Simulation summary

At the DFT (PBE) level, beta-stannous telluride shows a volume per atom of 33.4 Å3/atom. In experiments on SnTe (Fm-3m), the volume is 31.11 Å³/atom (diffraction).
According to DFT (PBEsol), hexagonal In3Co6LiSb3 (P-6m2) has a volume per atom of 15.4 Å3/atom.
At the SevenNet-0 (machine-learned potential) level, trigonal Zn2CdMgS4 (P3m1) (+1% isotropic strain within the (0001) plane) shows a volume per atom of 22.6 Å3/atom.
According to MACE-MPA-0 (machine-learned potential), hexagonal OsTiP (P-62m) has a volume per atom of 13.9 Å3/atom.